compound  symmetry  case  functional  remark  result  experiment
orthorhombic FeCoB2  Pmn2_1  (001) in-plane biaxial strain of +1.5%, no out-of-plane cell relaxation  GGA-PBE  -  N(E) within ~0.2 eV of E_F 0.602 states/eV per atom; spin polarisation in the vicinity of the Fermi level -65.51 %; maximum local spin moment 1.332 μ_B; strain energy 6.801 meV atom⁻¹; average of the two in-plane principal stresses (tension taken as positive) 9.057 GPa  -
tetragonal GaAlBi2  P-4m2  -  GGA-PBEsol  -  mean atomic volume 31.9 Å3/atom  -
rhombohedral YScGa2O6  R3  -  GGA-PBEsol  -  computed minimum direct band gap 3.590 eV  -
orthorhombic GePb2O6  C222  -  MACE-MPA-0 (machine-learned potential)  without LO-TO splitting  highest phonon wavenumber at q = 0 (without LO–TO splitting) 730 1/cm  -
bcc iron  -  +2.25% [110] uniaxial strain  PET-OMat-S (machine-learned potential)  -  mean atomic volume 11.5 Å3/atom  unstrained Fe (Im-3m): volume = 11.76 Å³/atom (298 K, diffraction)
trigonal Bi5SbSe2Te7  P3m1  (0001) biaxial strain, ε = +0.5%  PET-OMat-S+D3(BJ) (machine-learned potential)  -  mean atomic volume 32.3 Å3/atom  -
cubic TaCo2  Fd-3m  -  PET-OMat-S (machine-learned potential)  -  mean atomic volume 12.6 Å3/atom  volume = 12.59 Å³/atom (diffraction)
monoclinic In2Ga3AlN6  Pm  -  mBJ  -  CBM effective mass 0.19 m₀  -